Sr₂GeO₂S₂ in C2/m was studied in MACE-MPA-0 (machine-learned potential), where its VRH shear modulus G equals 30.21 GPa, its VRH-averaged elastic modulus E equals 78.15 GPa, its Hill-averaged Poisson ratio equals 0.294, its vL (polycrystal) equals 4.874 km s⁻¹, its isotropic aggregate VS equals 2.634 km s⁻¹ and its Debye temperature from elastic wave velocities equals 329.5 K. Ni₂CoTiGe₂ in P4mm was studied in DFT (r2SCAN), where its density of states within about 0.2 eV of the Fermi energy equals 0.455 states/eV per atom, its spin polarisation in the vicinity of the Fermi level equals -8.85 % and its largest on-site spin moment equals 1.774 μB. Within DFT-PBEsol, Hg₂Mg₂SSe₃ in P3m1 is found to have an elastic stiffness constant C33 of 78.24 GPa, an elastic stiffness constant C44 of 11.87 GPa, a Hill-averaged Poisson ratio of 0.373, a vL (polycrystal) of 3.539 km s⁻¹, an isotropic aggregate VS of 1.591 km s⁻¹ and a Debye temperature from elastic wave velocities of 178.9 K. alpha-PbO2-type SnO2 in Pbcn (+2.4% uniaxial strain along [001]) was studied in hybrid DFT (HSE06), where its cell volume per atom equals 11.9 A^3/atom. Measurements on unstrained SnO2 (P42/mnm) find a volume of 11.91 Å³/atom (diffraction). Dy3Sc8Ni4 in Fm-3m was studied in DFT-PBE, where its cell volume per atom equals 20.9 A^3/atom. Cu₂Mg₂Ba₃As₄ in P-3m1 was studied in DFT (r2SCAN), where its cell volume per atom equals 25.9 A^3/atom. Within PBEsol+SOC, Al₄CuNi₅ in P4/mmm is found to have a calculated energy gap of 0.00 eV. Within r2SCAN+D3(BJ), W₂S₃Se in Cm (+2.4% equibiaxial strain in (100)) is found to have a cell volume per atom of 19.3 A^3/atom.